Sr2NbTiO6 (space group P4/mmm), +3% biaxial strain in the (100) plane
functional: PET-OMAD-S (machine-learned potential)
volume: 13.0 Å³ per atom

LaO6Ru2Sb (space group R3)
functional: DFT-PBEsol
volume: 11.9 Å³ per atom

FeS3Sc (space group Pm-3m)
functional: DFT-PBEsol
volume: 17.2 Å³ per atom

nickel (space group Fm-3m)
functional: DFT-PBE
volume: 10.9 Å³ per atom
experiment: volume = 10.94 Å³/atom (293 K, diffraction)